Si3C5 (P-43m, No. 215) | r2SCAN meta-GGA | G_H: 231.8 GPa | Young's modulus (Voigt–Reuss–Hill average): 531.9 GPa | isotropic Poisson ratio (VRH): 0.147 | Vickers hardness H_V from an empirical formula: 35.01 GPa | longitudinal wave speed c_L in a polycrystal: 13.11 km s⁻¹ | polycrystalline transverse sound velocity: 8.434 km s⁻¹
Hf3TaWC5 (Imm2, No. 44) | PET-MAD-S 1.6 (machine-learned potential) | G_H: 158.8 GPa | Young's modulus (Voigt–Reuss–Hill average): 394.6 GPa | highest Γ-point phonon frequency of the simulation cell: 647.6 cm-1 | energy relative to the composition-weighted average of Ta4WC5 and Hf4WC5 in their Immm forms: -6.887 meV per atom
SrGeMoO6 (P312, No. 149) | PET-OMat-S (machine-learned potential) | G_H: 41.60 GPa | Young's modulus (Voigt–Reuss–Hill average): 109.3 GPa | elastic constant C11: 216.4 GPa | elastic constant C12: 104.8 GPa | elastic constant C13: 48.16 GPa | elastic constant C33: 114.1 GPa
ordered In0.1Ga0.1Al0.8P (Pm, No. 6) | GFN1-xTB (tight binding) | G_H: 31.77 GPa | Young's modulus (Voigt–Reuss–Hill average): 82.71 GPa | highest Γ-point phonon frequency of the simulation cell: 403.1 cm-1 | energy relative to the composition-weighted average of GaAl4P5 and InAl4P5 in their R3m forms: -7.502 meV per atom | isotropic Poisson ratio (VRH): 0.302 | Vickers hardness H_V from an empirical formula: 4.797 GPa
InAlSb2 (P-4m2) | DFT (PBEsol) | G_H: 24.44 GPa | Young's modulus (Voigt–Reuss–Hill average): 62.74 GPa | elastic constant C11: 86.10 GPa | elastic constant C12: 22.58 GPa | elastic constant C13: 37.07 GPa | elastic constant C33: 69.31 GPa
ordered PdGe0.5Si0.5 (Pmc21, No. 26) | PET-OMat-S (machine-learned potential) | G_H: 45.18 GPa | Young's modulus (Voigt–Reuss–Hill average): 121.7 GPa
Mg2SnSiP4 (I-4) | MACE-MPA-0 (machine-learned potential) | G_H: 28.66 GPa | Young's modulus (Voigt–Reuss–Hill average): 76.53 GPa | highest Γ-point phonon frequency of the simulation cell: 407.7 cm-1 | energy relative to the composition-weighted average of MgSiP2 and MgSnP2 in their I-42d forms: -8.266 meV per atom | isotropic Poisson ratio (VRH): 0.335 | longitudinal wave speed c_L in a polycrystal: 6.357 km s⁻¹
ordered ZnSe0.25S0.75 (P-43m, No. 215) | DFT (PBEsol) | G_H: 33.26 GPa | Young's modulus (Voigt–Reuss–Hill average): 86.96 GPa | elastic constant C11: 102.8 GPa | elastic constant C12: 61.53 GPa | elastic constant C44: 45.79 GPa | isotropic Poisson ratio (VRH): 0.307
PbSiGe2 (R3m, No. 160) | MACE-MPA-0 (machine-learned potential) | G_H: 19.12 GPa | Young's modulus (Voigt–Reuss–Hill average): 50.55 GPa | elastic constant C11: 70.99 GPa | elastic constant C12: 31.55 GPa | elastic constant C13: 33.94 GPa | elastic constant C33: 87.22 GPa
SnSe2 (Fd-3m, No. 227) | r2SCAN meta-GGA | G_H: 23.68 GPa | Young's modulus (Voigt–Reuss–Hill average): 58.59 GPa | elastic constant C11: 58.98 GPa | elastic constant C12: 26.26 GPa | elastic constant C44: 30.33 GPa | isotropic Poisson ratio (VRH): 0.237
Mg2CdZn3O6 (Pm, No. 6) | MACE-MPA-0 (machine-learned potential) | G_H: 59.81 GPa | Young's modulus (Voigt–Reuss–Hill average): 158.2 GPa | highest Γ-point phonon frequency of the simulation cell: 541.8 cm-1 | energy relative to the composition-weighted average of MgZnO2 and CdZnO2 in their Pm forms: 21.64 meV per atom
TaTi3Si4 (Pmmm, No. 47) | PET-OMAD-S (machine-learned potential) | G_H: 49.58 GPa | Young's modulus (Voigt–Reuss–Hill average): 133.2 GPa | isotropic Poisson ratio (VRH): 0.343
AsPS3 (P21/c, No. 14) | PET-OMat-S+D3(BJ) (machine-learned potential) | G_H: 16.22 GPa | Young's modulus (Voigt–Reuss–Hill average): 38.44 GPa
HfZr3Si4S4 (I4mm) | DFT (PBEsol) | G_H: 92.54 GPa | Young's modulus (Voigt–Reuss–Hill average): 227.7 GPa | highest Γ-point phonon frequency of the simulation cell: 421.2 cm-1 | energy relative to the composition-weighted average of ZrSiS and HfSiS in their P4/nmm forms: 0.217 meV per atom | isotropic Poisson ratio (VRH): 0.230 | longitudinal wave speed c_L in a polycrystal: 6.740 km s⁻¹
ScInO3 (R3c) | MACE-MPA-0 (machine-learned potential) | G_H: 71.39 GPa | Young's modulus (Voigt–Reuss–Hill average): 186.7 GPa | elastic constant C11: 274.4 GPa | elastic constant C12: 134.2 GPa | elastic constant C13: 103.9 GPa | elastic constant C33: 234.3 GPa
SnPtS4 (P2/m, No. 10) | SevenNet-l3i5+D3(BJ) (machine-learned potential) | G_H: 24.45 GPa | Young's modulus (Voigt–Reuss–Hill average): 61.66 GPa | isotropic Poisson ratio (VRH): 0.261
CsRbPtI6 (F-43m, No. 216) | BLYP | G_H: 4.71 GPa | Young's modulus (Voigt–Reuss–Hill average): 12.45 GPa | highest Γ-point phonon frequency of the simulation cell: 164.8 cm-1 | energy relative to the composition-weighted average of Rb2PtI6 and Cs2PtI6 in their Fm-3m forms: 1.031 meV per atom | isotropic Poisson ratio (VRH): 0.322 | longitudinal wave speed c_L in a polycrystal: 1.927 km s⁻¹
zinc-blende GaSb | PET-MAD-S 1.6 (machine-learned potential) | G_H: 28.70 GPa | Young's modulus (Voigt–Reuss–Hill average): 71.96 GPa | elastic constant C11: 74.39 GPa | elastic constant C12: 35.85 GPa | elastic constant C44: 37.48 GPa | isotropic Poisson ratio (VRH): 0.254; vs experiment: shear modulus 34.2 GPa (isotropic average of measured elastic constants), Young's modulus 76 GPa (sphalerite), C11 88.34 GPa (cubic), C12 40.33 GPa (298 K, ultrasonic wave velocities), C44 43.3 GPa (single crystal, 298 K, adiabatic), Poisson's ratio 0.3 (sphalerite)
Ge4S3Se5 (C2) | PET-OMat-S (machine-learned potential) | G_H: 11.99 GPa | Young's modulus (Voigt–Reuss–Hill average): 29.17 GPa
Hf5ZrN6O3 (Cm, No. 8) | MACE-MPA-0+D3(BJ) (machine-learned potential) | G_H: 83.26 GPa | Young's modulus (Voigt–Reuss–Hill average): 218.2 GPa | highest Γ-point phonon frequency of the simulation cell: 735.3 cm-1 | energy relative to the composition-weighted average of Hf2N2O and Zr2N2O in their Cm forms: 2.183 meV per atom | isotropic Poisson ratio (VRH): 0.311 | longitudinal wave speed c_L in a polycrystal: 5.380 km s⁻¹
TcNi3 (Pm-3m) | MACE-MPA-0 (machine-learned potential) | G_H: 70.32 GPa | Young's modulus (Voigt–Reuss–Hill average): 188.6 GPa | highest Γ-point phonon frequency of the simulation cell: 188.3 cm-1 | ΔE_mix vs. Fm-3m Tc and Fm-3m Ni: 138.3 meV per atom | isotropic Poisson ratio (VRH): 0.341 | longitudinal wave speed c_L in a polycrystal: 5.532 km s⁻¹
Cd2HgF6 (Immm, No. 71) | DFT (PBEsol) | G_H: 25.78 GPa | Young's modulus (Voigt–Reuss–Hill average): 71.55 GPa | isotropic Poisson ratio (VRH): 0.388 | longitudinal wave speed c_L in a polycrystal: 4.357 km s⁻¹ | polycrystalline transverse sound velocity: 1.867 km s⁻¹
GaB5Sb5As (Cm, No. 8) | MACE-MPA-0 (machine-learned potential) | G_H: 41.47 GPa | Young's modulus (Voigt–Reuss–Hill average): 109.1 GPa | highest Γ-point phonon frequency of the simulation cell: 466.6 cm-1 | energy relative to the composition-weighted average of GaB5As6 and GaB5Sb6 in their Cm forms: 20.81 meV per atom | isotropic Poisson ratio (VRH): 0.316 | Vickers hardness H_V from an empirical formula: 6.263 GPa
ordered CuIn0.75Al0.25O2 (P2/m, No. 10) | SevenNet-0 (machine-learned potential) | G_H: 33.70 GPa | Young's modulus (Voigt–Reuss–Hill average): 93.17 GPa | isotropic Poisson ratio (VRH): 0.382
ordered Cd0.5Zn0.5O (Cmmm, No. 65) | DFT (PBEsol) (remark: doubtful) | G_H: 20.99 GPa | Young's modulus (Voigt–Reuss–Hill average): 59.29 GPa | isotropic Poisson ratio (VRH): 0.412 | longitudinal wave speed c_L in a polycrystal: 4.829 km s⁻¹ | polycrystalline transverse sound velocity: 1.866 km s⁻¹ | Debye temperature from elastic constants: 258.6 K
ordered ZnS0.8Se0.2 (Imm2, No. 44) | Stillinger-Weber (force field) | G_H: 28.04 GPa | Young's modulus (Voigt–Reuss–Hill average): 75.47 GPa | highest Γ-point phonon frequency of the simulation cell: 464.0 cm-1 | isotropic Poisson ratio (VRH): 0.346 | longitudinal wave speed c_L in a polycrystal: 5.244 km s⁻¹ | polycrystalline transverse sound velocity: 2.547 km s⁻¹
HfWFe4 (P63mc, No. 186) | PET-OMat-S (machine-learned potential) | G_H: 66.65 GPa | Young's modulus (Voigt–Reuss–Hill average): 173.4 GPa | elastic constant C11: 229.4 GPa | elastic constant C12: 83.61 GPa | elastic constant C13: 106.4 GPa | elastic constant C33: 258.9 GPa
Cs2AgInClF5 (I4mm, No. 107) | PET-MAD-S 1.6 (machine-learned potential) | G_H: 13.79 GPa | Young's modulus (Voigt–Reuss–Hill average): 36.43 GPa | highest Γ-point phonon frequency of the simulation cell: 477.4 cm-1 | energy relative to the composition-weighted average of Cs2AgInCl6 and Cs2AgInF6 in their Fm-3m forms: 33.56 meV per atom | isotropic Poisson ratio (VRH): 0.321 | longitudinal wave speed c_L in a polycrystal: 3.249 km s⁻¹
ilmenite-type NaNbO3 (R-3, No. 148) | PET-OMat-S (machine-learned potential) | G_H: 36.62 GPa | Young's modulus (Voigt–Reuss–Hill average): 94.40 GPa | elastic constant C11: 182.4 GPa | elastic constant C12: 87.90 GPa | elastic constant C13: 26.54 GPa | elastic constant C33: 91.25 GPa
cubic spinel CdIn2O4 | DFT (PBEsol) | G_H: 41.96 GPa | Young's modulus (Voigt–Reuss–Hill average): 114.2 GPa | elastic constant C11: 171.1 GPa | elastic constant C12: 118.8 GPa | elastic constant C44: 57.67 GPa | isotropic Poisson ratio (VRH): 0.360
CoCuAl (F-43m, No. 216) | EAM (force field) | G_H: 4.50 GPa | Young's modulus (Voigt–Reuss–Hill average): 13.34 GPa | elastic constant C11: 126.8 GPa | elastic constant C12: 106.6 GPa | elastic constant C44: 2.44 GPa
ordered Al0.8Ga0.2As0.6Sb0.4 (R3m, No. 160) | MACE-MPA-0 (machine-learned potential) | G_H: 27.64 GPa | Young's modulus (Voigt–Reuss–Hill average): 71.97 GPa | elastic constant C11: 103.1 GPa | elastic constant C12: 40.56 GPa | elastic constant C13: 35.84 GPa | elastic constant C33: 114.9 GPa